Simulation summary

silver indium sulfide AgInS2 in No. 31, (100) face, 6.2 Å slab by PBEsol+D3(BJ) (remark: doubtful: it includes the strain energy of another functional's geometry) → surface energy 0.60 J/m²
Au3Cu in Pm-3m, Cr substituting for Au, 16.7% Cr by PBEsol+DMFT → largest lasting moment of a d shell in the paramagnet 4.422 μB, largest instantaneous moment of a d shell 4.491 μB
Mg6SSe5 in No. 12 by PBEsol+D3 → calculated widest gap near the Fermi level 1.917 eV, calculated gap between filled and empty levels 1.917 eV
barium ruthenium aluminum oxide Ba2RuAlO6 in No. 166, neutral V(Ba) (site 1 of 2), cell size N_atoms = 40 by PBEsol (remark: not the ground state; doubtful: two programs disagree under PBEsol) → net spin moment of the cell 6.056 μB
Pd5Zn in P-62m, (10-10) surface, 8.2 Å film by PBEsol → surface energy 1.98 J/m²
SnGeBi2Se5 in Cm, (010) surface, 11.6 Å film by PBEsol → surface energy 0.21 J/m²
Zn3S2Se in No. 36, In(Zn) (site 3 of 3), dopant: In, 16.7% by CAM-B3LYP (remark: doubtful) → net spin moment of the cell 0.250 μB, largest spin moment on one atom 0.118 μB
Sc2TiPt9 intermetallic in No. 123, neutral V(Sc), cell size N_atoms = 24 by HSE06 → density of states within about 0.4 eV of the Fermi level 0.572 states/eV per atom
Sc2In2GaN5 in Immm, Cd substituting for Sc, 1 in 6 by r2SCAN+rVV10 → net spin moment of the cell 0.958 μB, largest spin moment on one atom 0.137 μB
RuAl8 intermetallic, (100) thin film, slab thickness ca. 13 Å, Miller indices {110} in the underlying cubic lattice, Ga substitution at the outermost Al positions by HISS → work function 4.22 eV
SbTeCl, neutral V(Sb) in a sheet, cell size N_atoms = 36 by PBEsol (remark: doubtful: the moment doesn't fit the electron count, so bands are partly filled on this k-mesh) → net spin moment of the cell 0.500 μB, largest spin moment on one atom 0.063 μB
Cs3RbRhO4 in Cm by MACE-MPA-0 (machine-learned potential) → volume 25.0 Å³ per atom
Ga5BAs6 in No. 6 by PET-OMAD-S (machine-learned potential) → volume 21.0 Å³ per atom
CaCuBN in No. 129, Pb(Ca), sublattice concentration 1/8 by rev-vdW-DF2 → density of states within about 0.4 eV of the Fermi level 0.261 states/eV per atom
tantalum titanium carbide Ta3TiC4 in No. 166 by MACE-MPA-0 (machine-learned potential) → volume 10.9 Å³ per atom
NbCo6Al5 in Cmmm, neutral Co vacancy (next to 7 Al, 6 Co and 1 Nb), 36-atom cell, from the pure elements by SOGGA (remark: doubtful: it includes the strain energy of another functional's geometry) → defect formation energy 1.25 eV
Y4PtIn3 intermetallic in No. 123, Pd(Pt), sublattice concentration 1/4 by PBEsol → substitution energy 0.56 eV
BaSr in P-3m1 by LDA → calculated band gap 0.00 eV
hexagonal delafossite ScCuO2 by r2SCAN-L → calculated widest gap near the Fermi level 2.470 eV, calculated gap between filled and empty levels 2.470 eV [experiment: ScCuO2 (phase not stated): optical gap = 3.3 eV]
nickel phosphide Ni8P in No. 139, (101) face, 9.4 Å slab by PBEsol → net moment 0.30 μB per atom
ZrTiO4 in P-421m, (100) surface, 9.4 Å film by LDA (remark: doubtful: it includes the strain energy of another functional's geometry) → surface energy 1.17 J/m²
PdAl in P213, Co substituting for Pd, 1 in 16 by LDA (remark: doubtful: it includes the strain energy of another functional's geometry) → substitution energy 1.18 eV
beryllium mercury sulfide BeHgS2 in No. 31, (010) face, 15.3 Å slab by HSE06 → mean distance to the nearest neighbour 2.193 Å, distance between the film's outermost nuclei 13.38 Å, shortest distance between two atoms 2.064 Å
manganese platinum phosphide MnPt5P in No. 123 by r2SCAN → density of states within about 0.4 eV of the Fermi level 0.428 states/eV per atom, spin polarisation near the Fermi level 22.83 %, largest spin moment on one atom 4.281 μB, orbital moment of the most magnetic element 0.021 μB [experiment: ordered moment = 3.051 μB (for Mn, 9 K, powder neutron diffraction)]
ScSb3Se4Te2 in Pm, sheet, 1 layer by rVV10 → cleavage energy 0.45 J/m²
Zr5Pb3 intermetallic in No. 193, Mg(Pb), sublattice concentration 1/12 by TM → density of states within about 0.4 eV of the Fermi level 0.720 states/eV per atom
Ba2IrPdIn4 intermetallic in No. 38 by r2SCAN+D3(BJ)-ATM (remark: doubtful: it includes the strain energy of another functional's geometry) → energy of formation -0.59 eV per atom
HgSe in Pnma, sheet, 1 layer by rev-vdW-DF2 → hole mass (harmonic mean over directions) 0.285 m_e
barium platinum antimonide BaPt2Sb2 in No. 12, (110) face, 14.3 Å slab by vdW-DF2 (remark: doubtful: it includes the strain energy of another functional's geometry) → surface energy 0.36 J/m²
titanium vanadium carbide Ti3V2C5 in No. 12, (010) face, 6.3 Å slab by PBEsol → surface energy 1.66 J/m²
ZrAg4 intermetallic, (001) thin film, slab thickness ca. 14 Å, Miller indices {110} in the underlying cubic lattice, Cu substitution at the outermost Ag positions by r2SCAN → density of states within about 0.2 eV of the Fermi level 0.456 states/eV per atom
Mg4LaIr2 in P42/mnm, (100) surface, 8.4 Å film by HSE06 (remark: doubtful: it includes the strain energy of another functional's geometry) → surface energy 1.31 J/m²